## LaAlO3 in P3m1
SevenNet-l3i5 (machine-learned potential) results
atomic volume: 14 A^3/atom
measured: LaAlO3 (Pm-3m): volume 11.11 Å³/atom (diffraction)

## Al2 La1 O6 Y1 in P4/mmm, No. 123, under 2.5 GPa pressure
DFT-PBE results
electron band mass: 0.52 m₀

## Ge1 O3 Zn1 in C2/c, No. 15, +3.6% uniaxial deformation along [001]
DFT-PBE results
atomic volume: 13 A^3/atom

## Pb6S3SeTe2 in C2/m, +1% biaxial strain in the (100) plane
DFT-PBE results
atomic volume: 31 A^3/atom

## In1 N4 Sc2 Y1 in P2/m, No. 10, uniaxially strained by +1% along [001], zero transverse strain
DFT-PBE results
electron band mass: 0.29 m₀

## Al2 Ga1 N3 in P3m1, No. 156, +4.5% shear, axes [11-20] and [1-100]
PBEsol+D3 results
electron band mass: 0.37 m₀

## O4 Si1 Sn1 in P2, No. 3
DFT-PBEsol results
atomic volume: 14 A^3/atom

## N1 Ti1, +0.5% uniaxial deformation along [001]
PET-OMat-S (machine-learned potential) results
remark: without LO-TO splitting
maximum zone-center phonon frequency (no LO-TO splitting): 488 cm^-1

## alpha-MoO<sub>3</sub> in Pnma, No. 62, +1% uniaxial deformation along [100]
DFT (LDA) results
calculated E<sub>gap</sub>: 1.2 eV
measured: unstrained MoO3 (Pnma): band gap 2.9 eV

## Mg1 O2 Zn1 in Cm, No. 8, (010)-plane biaxial strain: +1%
DFT-PBEsol results
lattice parameter a: 11.88 angstrom
cell length b: 3.235 angstrom
cell parameter along the c axis: 7.698 angstrom
D<sub>calc</sub>: 4.220 g/cc
average nearest-neighbor distance: 1.975 angstrom
shortest bond length from Zn to its first coordination sphere: 1.973 angstrom

## O4 Pb3 Zn1 in Cm, No. 8
DFT-PBE results
calculated E<sub>gap</sub>: 0.9 eV

## orthorhombic TiNiSi, (001)-plane biaxial strain: -2%
DFT-PBEsol results
atomic volume: 12 A^3/atom
measured: unstrained TiNiSi (Pnma): volume 13.19 Å³/atom (diffraction)

## O4 Ti1 Zr1 in R-3m, No. 166
DFT-PBE results
remark: doubtful: it includes the strain energy of another functional's geometry
ΔH<sub>f</sub>: -3.0 eV atom⁻¹
measured: O4 Ti1 Zr1 (orthorhombic alpha-PbO2 type, disordered, Pbcn): formation enthalpy -2015 kJ/mol (powder, 298 K, oxide-melt solution calorimetry with tabulated oxide enthalpies)

## rhombohedral BiFeO<sub>3</sub>, +3% biaxial strain in (0001), no Poisson relaxation
PBE+U results
maximum site-projected spin moment: 4.067 μB
measured: unstrained BiFeO3 (R3c): ordered moment 3.75 μB (for Fe)

## KRe2S6 in Fd-3m
hybrid DFT (HSE06) results
calculated E<sub>gap</sub>: 0.0 eV

## Mo1 Nb1 Se4 in Cm, No. 8
rVV10 results
N(E) within ~0.2 eV of E<sub>F</sub>: 0.600 states/eV per atom

## Bi1 Br1 Te1 in Pnma, No. 62
CHGNet 0.3.0+D3(BJ) (machine-learned potential) results
remark: without LO-TO splitting
maximum zone-center phonon frequency (no LO-TO splitting): 117 cm^-1
measured: Bi1 Br1 Te1 (ambient-pressure layered phase, BiTeI type, P3m1): highest zone-centre phonon 152 cm⁻¹ (single crystal, 300 K, Raman spectroscopy)

## tetragonal BaTiO<sub>3</sub>
DFT-PBE results
electron band mass: 0.66 m₀
measured: electron mass 6.5 m_e

## Zr3Fe4Sb2 in P-62m, at 3 GPa
DFT-PBE results
N(E) within ~0.2 eV of E<sub>F</sub>: 0.786 states/eV per atom

## CoPt in P63/mmc, no spin
WC results
remark: doubtful: it includes the strain energy of another functional's geometry
energy difference ΔE relative to the calculation started from ferromagnetic (FM) order: 362.3 meV per Co atom

## PtCuAl2 in P4/mmm
SevenNet-0 (machine-learned potential) results
minimum optical phonon frequency ω<sub>min</sub> at the Γ point (imaginary modes negative): 66.93 cm^-1

## FeB-type YNi in Pnma
MACE-MPA-0 (machine-learned potential) results
atomic volume: 20 A^3/atom
measured: volume 20.34 Å³/atom (diffraction)

## Mo1 Se3 Te1 W1 in P3m1, No. 156, (0001)-plane biaxial strain: -2.4%
PBE+D3(BJ) results
atomic volume: 20 A^3/atom

## Fe1 In2 O6 Ti1 in P-6m2, No. 187
DFT-PBEsol results
net magnetic moment μ: 0.5 μB per atom